Simulation summary

formula	space group	case	functional	remark	volume [Å³ per atom]	lab value
FePtAs	P-62m	-3.6% biaxial strain in the (0001) plane	GGA-PBE	-	15.0	-
PdPt5Ge3	Amm2	at p = 8 GPa	GGA-PBEsol	-	14.6	-
LaSi2NbO8	I-4m2	(100) biaxial strain, ε = +0.8%	CHGNet 0.3.0+D3(BJ) (machine-learned potential)	-	12.1	-
AgCo	P-6m2	-	GGA-PBE	-	14.6	-
ZrVN2	P4/mmm	-	MACE-MPA-0 (machine-learned potential)	-	10.8	-
LaAgSTe	P21/c	-	MACE-MPA-0 (machine-learned potential)	-	25.7	-
NbP	I41md	(100) biaxial strain, ε = -1.5%	GGA-PBE	-	15.7	-
Cs4SeS4	P-43m	(111) biaxial strain, ε = +4.5%	PET-MAD-S 1.6 (machine-learned potential)	-	39.7	-
Sr2HfTiO6	P4/m	+0.75% biaxial strain in the (001) plane	GGA-PBE	-	13.3	-
Na2MgSe2	Ibam	-	GGA-PBEsol	-	25.1	-
Ba2ZrNbO6	P4/mmm	-	GGA-PBEsol	-	14.2	-
CdHgS2	R3m	-	GGA-PBE	-	26.6	-
ordered Zr0.5Ti0.5O2	Pmn21	-	GGA-PBEsol	-	18.7	-
CdZn2S3	P3m1	+1.5% uniaxial strain along [11-20]	Stillinger-Weber (force field)	-	21.5	-
ordered MoSe0.5Te1.5	P-6m2	(0001) biaxial strain, ε = +1%	rev-vdW-DF2	-	24.4	-
GaAl2BN4	Pm	at p = 6 GPa	PET-OMat-S (machine-learned potential)	-	9.4	-
rutile TiO2	-	(110) biaxial strain, ε = -3%	GGA-PBEsol	-	9.9	unstrained TiO2 (P42/mnm): volume 10.41 Å³/atom (diffraction)
ordered Sn0.25Si0.25Ge0.5	P3m1	(0001) biaxial strain, ε = +1.5%	GGA-PBEsol	-	25.3	-
ordered Ga0.6In0.4Sb	Imm2	-	PET-MAD-S 1.6 (machine-learned potential)	-	31.3	-
MnCoNi2	Pmmm	-	DFT-LDA	not the ground state; doubtful	10.1	-
ScMo2Cr	P2/m	-	GGA-PBE	-	15.8	-
In3GaAl2Sb6	Cm	uniaxial [100] strain of +1.2%	SevenNet-l3i5+D3(BJ) (machine-learned potential)	-	31.9	-
ordered In0.5Al0.5Sb	P3m1	-	GGA-PBE	-	33.2	-
Mg2Co2Nb2O9	P-3c1	-	PBE+U	-	11.2	-